Volume, by material and method

### PdTl2 (I4/mcm)
| source | value | notes |
|---|---|---|
| lab | 21.58 Å³/atom | diffraction |
| r²SCAN | 22.54 Å³/atom | calculated |
| PET-OMat-S (machine-learned potential) | 23.7 Å³/atom | calculated |
| GGA-PBE | 23.34 Å³/atom | calculated |

### C6H10N8O8Zn3 (P21/c)
| source | value | notes |
|---|---|---|
| lab | 10.25 Å³/atom | 120 K, diffraction |
| r2SCAN+rVV10 | 10.03 Å³/atom | calculated |

### Th3Co3Sb4 (I-43d)
| source | value | notes |
|---|---|---|
| lab | 21.93 Å³/atom | diffraction |
| r2SCAN+rVV10 | 22.06 Å³/atom | calculated |
| r²SCAN | 22.37 Å³/atom | calculated |

### KGdPdO3 (C2/m)
| source | value | notes |
|---|---|---|
| lab | 15.04 Å³/atom | 294 K, diffraction |
| r²SCAN | 15.08 Å³/atom | calculated |
| GGA-PBEsol | 14.82 Å³/atom | calculated |
| HSE06 | 15.17 Å³/atom | calculated |

### C2H8CuMoN2O4 (P21/c)
| source | value | notes |
|---|---|---|
| lab | 9.54 Å³/atom | 303 K, diffraction |
| r2SCAN+rVV10 | 9.07 Å³/atom | calculated |

### C5H3Cl2HgI2N (C2/c)
| source | value | notes |
|---|---|---|
| lab | 19.44 Å³/atom | 110 K, diffraction |
| r2SCAN+D3(BJ)+SOC | 19.45 Å³/atom | calculated |
| LDA | 17.87 Å³/atom | calculated |
| r2SCAN+rVV10 | 19.05 Å³/atom | calculated |

### NaPF6·H2O (Pnna)
| source | value | notes |
|---|---|---|
| lab | 11.48 Å³/atom | 100 K, diffraction |
| r²SCAN | 11.25 Å³/atom | calculated |

### Eu2Cu(SO4)2(OH)4 (P21/c)
| source | value | notes |
|---|---|---|
| lab | 10.97 Å³/atom | 293 K, diffraction |
| r²SCAN | 11.1 Å³/atom | calculated |
| r2SCAN+U | 11.05 Å³/atom | calculated |

### Bi2GeO5 (Pnma)
| source | value | notes |
|---|---|---|
| lab | 13.78 Å³/atom | diffraction |
| r²SCAN | 15.01 Å³/atom | calculated |
| r2SCAN+rVV10 | 13.92 Å³/atom | calculated |

### C3H8AgN5O2 (P21)
| source | value | notes |
|---|---|---|
| lab | 10.47 Å³/atom | 296 K, diffraction |
| r2SCAN+rVV10 | 9.44 Å³/atom | calculated |

### Cs12NbIn6As9 (P-1)
| source | value | notes |
|---|---|---|
| lab | 36.54 Å³/atom | 293 K, diffraction |
| r2SCAN+rVV10 | 36.36 Å³/atom | calculated |

### C6H16Cl4N4Pt (P21/c)
| source | value | notes |
|---|---|---|
| lab | 11.09 Å³/atom | 150 K, diffraction |
| r2SCAN+rVV10 | 10.7 Å³/atom | calculated |